Calculated properties

HSE gives CdInPS [Pmn2₁] an atomic volume of 25.6 Å³ per atom. HSE gives MgBe(CN₂)₂ [C222] an atomic volume of 11.6 Å³ per atom. As measured, PbMgF6 (R-3) has a volume of 13.88 Å³/atom (diffraction). r2SCAN+rVV10 gives PbMgF6 [R-3] an atomic volume of 13.1 Å³ per atom. r2SCAN+rVV10 gives NaSr₂Sn₃ [Cmcm] an atomic volume of 33.3 Å³ per atom. HSE gives Li4WO5 [P-1] an atomic volume of 8.9 Å³ per atom. In experiments on Zr2Cu (I4/mmm), the volume is 19.33 Å³/atom (diffraction). r2SCAN+rVV10 gives tetragonal Zr₂Cu an atomic volume of 19.1 Å³ per atom. r²SCAN predicts that YNiAlSi [Cmcm] has an atomic volume of 17.1 Å³ per atom. optB86b-vdW predicts that BiTaMo₂S₆ [C2/m] has an atomic volume of 20.1 Å³ per atom. r2SCAN+D4 gives ordered ScBr₁.₅Cl₁.₅ [P31m] an atomic volume of 28.6 Å³ per atom. r²SCAN gives Ca₂GaSiC₆ [P3m1] an atomic volume of 14.0 Å³ per atom. r2SCAN+rVV10 gives HfSe₂I₂ [C2/m] an atomic volume of 32.2 Å³ per atom. r²SCAN predicts that PbUO₄ [R3̄m] has an atomic volume of 14.1 Å³ per atom.